Within PET-OMat-S (machine-learned potential), SmVO3 (Pm-3m) is found to have a volume of 12.0 Å³/atom. In experiments on it, the volume is 11.77 Å³/atom (diffraction).
PdAuAg6 (P4/mmm) was studied in DFT (PBEsol), where its volume equals 16.4 Å³/atom.
SrGa2O4 (Cc) was studied in mBJ, where its mean electron mass equals 0.47 m_e.
Within PBE+D3(BJ), wurtzite copper monoiodide is found to have an elastic constant C33 of 81.22 GPa, an elastic constant C44 of 11.26 GPa, a Poisson's ratio (Hill average) of 0.365, a longitudinal speed of sound in a polycrystal of 3.323 km/s, a transverse speed of sound in a polycrystal of 1.531 km/s and an elastic Debye temperature of 171.3 K. In experiments on CuI (zincblende, F-43m), the longitudinal speed of sound is 2.797 km/s (single crystal, 300 K, Hill average of single-crystal constants, ultrasonic pulse) and the Debye temperature is 181 K.
BiSb3Pb4O14 (R-3m) was studied in PW91, where its theoretical smallest direct gap equals 1.306 eV.
Sn3As4 (P63/m) was studied in DFT (PBE), where its energy of formation equals 0.15 eV/atom.
TaWC2 (P4/mmm) (+1.5% (001) biaxial strain, out-of-plane dimension fixed) was studied in DFT (PBEsol), where its mean distance to the nearest neighbour equals 2.204 Å, its shortest distance from Ta to its first shell of neighbours equals 2.204 Å and its longest distance from Ta to its first shell of neighbours equals 2.227 Å.
Within PBE+D3(BJ), RbC8 (Fddd) (at 8 GPa) (remark: doubtful) is found to have a density of states within about 0.4 eV of the Fermi level of 0.168 states/eV per atom.
Within MACE-MPA-0 (machine-learned potential), Hf2NbTi5Si8 (Pmm2) (+1.2% isotropic strain within the (010) plane) is found to have an energy relative to the unstrained cell of 1.518 meV/atom and a mean in-plane stress, positive in tension of 1.317 GPa.
Within DFT (PBEsol), Th2Cu (I4/mcm) is found to have a bulk modulus of 82 GPa.
CoFe (R-3m) was studied in WC, where its density of states within about 0.2 eV of the Fermi level equals 1.102 states/eV per atom, its mean Fermi velocity equals 2.914 10⁵ m/s, its spin polarisation near the Fermi level equals -54.79 % and its largest spin moment on one atom equals 2.443 μB. Experiment gives CoFe (Pm-3m) an ordered moment of 2.9 μB (for Fe).
Within DFT (PBEsol), Sr2SbNbO6 (Amm2) is found to have an energy of formation of -2.55 eV/atom.
Pt2GeSi (Pmn21) (+3% biaxial strain in the (001) plane) was studied in DFT (PBE), where its longest distance from Si to its first shell of neighbours equals 2.730 Å and its strain normal to the (001) plane equals -2.958 %.
Within PET-OMat-S (machine-learned potential), WRuO4 (P-421m) is found to have an elastic constant C44 of 90.98 GPa, a Poisson's ratio (Hill average) of 0.310, a longitudinal speed of sound in a polycrystal of 6.587 km/s, a transverse speed of sound in a polycrystal of 3.454 km/s and an elastic Debye temperature of 512.4 K.
Within DFT (PBE), a 2D slab of GaSbSe3 (isotropic in-plane strain of +3%) (remark: doubtful) is found to have a density of states within about 0.2 eV of the Fermi level of 0.252 states/eV per atom.
W2MoO9 (Cmmm) (+1.6% strain applied along the [001] axis) was studied in DFT (PBE), where its lattice constant a equals 7.451 Å, its lattice constant b equals 12.88 Å, its lattice constant c equals 3.891 Å, its density equals 5.406 g/cm³, its mean distance to the nearest neighbour equals 1.922 Å and its shortest distance from Mo to its first shell of neighbours equals 1.910 Å.
Within DFT (PBE), WN (tungsten mononitride) (P63mc) (remark: doubtful) is found to have a mean Fermi velocity of 4.007 10⁵ m/s.
Within DFT (PBEsol), CdMnS2 (Cm) (-2.4% uniaxial strain along [010]) is found to have a longest distance from S to its first shell of neighbours of 2.518 Å and a mean transverse strain of 0.880 %.
Within DFT (PBE), Sr2PH (P4/mmm) (using the Sr2AsH cell parameters) is found to have a mean distance to the nearest neighbour of 2.730 Å and a mean distance from the P site to its 8 nearest neighbours of 3.275 Å.
GaAlP2 (Pmn21) (+1.5% biaxial strain in the (001) plane) was studied in GFN1-xTB (tight binding), where its volume equals 22.2 Å³/atom.
Au4NF (P-43m) (at 2.5 gigapascals) was studied in DFT (r2SCAN), where its volume equals 18.2 Å³/atom.
osbornite (titanium(III) nitride) (-0.75% isotropic strain within the (001) plane) was studied in MEAM (force field), where its volume equals 9.4 Å³/atom. In experiments on unstrained TiN (Fm-3m), the volume is 9.49 Å³/atom (diffraction).
Within DFT (PBEsol), a 2D slab of HfSe2 (hafnium(IV) selenide) is found to have a hole mass (harmonic mean over directions) of 0.165 m_e.
Within MACE-MPA-0 (machine-learned potential), SnSi2 (I-4m2) (using the GeSi2 cell parameters) is found to have an elastic constant C44 of 20.43 GPa, a Poisson's ratio (Hill average) of 0.444, a longitudinal speed of sound in a polycrystal of 6.073 km/s, a transverse speed of sound in a polycrystal of 1.931 km/s and an elastic Debye temperature of 236.2 K.
Within DFT (PBEsol), Ag3AsSe3 (R3c) (+1% isotropic strain within the (0001) plane) is found to have a hole mass (harmonic mean over directions) of 0.345 m_e, an energy relative to the unstrained cell of 0.725 meV/atom and a mean in-plane stress, positive in tension of 0.561 GPa.
WGeSi (Cm) (+1.6% strain applied along the [001] axis) was studied in DFT (PBEsol), where its density of states within about 0.4 eV of the Fermi level equals 0.207 states/eV per atom, its energy relative to the unstrained cell equals 4.304 meV/atom and its uniaxial stress, positive in tension equals 5.942 GPa.
Within MS2, rock-salt indium monoantimonide is found to have a density of states within about 0.2 eV of the Fermi level of 0.606 states/eV per atom, a shear modulus (Hill average) of 10.51 GPa, a Young's modulus (Hill average) of 29.72 GPa, an elastic constant C11 of 124.5 GPa, an elastic constant C12 of 23.55 GPa and an elastic constant C44 of 0.37 GPa. Measurements on InSb (zincblende, F-43m) find a shear modulus of 24.2 GPa (isotropic polycrystal average) and a Young's modulus of 61.9 GPa (isotropic polycrystal average).
Within DFT (r2SCAN), KAlSTe (Pmm2) is found to have an energy of formation of -1.02 eV/atom.
wurtzite gallium monoarsenide (P63mc) was studied in DFT (PBEsol), where its volume equals 22.7 Å³/atom. Experimentally, GaAs (F-43m) has a volume of 22.59 Å³/atom (diffraction).
Within DFT (r2SCAN), MoAl (Cmmm) (+4.5% strain applied along the [100] axis) (remark: doubtful) is found to have a mean Fermi velocity of 6.304 10⁵ m/s and an energy relative to the unstrained cell of 16.23 meV/atom.
LaTaO4 (lanthanum orthotantalate) (P-4m2) was studied in DFT-LDA, where its energy of formation equals -3.27 eV/atom.
Within DFT (PBEsol), Zn2HfGeO6 (R3) is found to have a volume of 10.5 Å³/atom.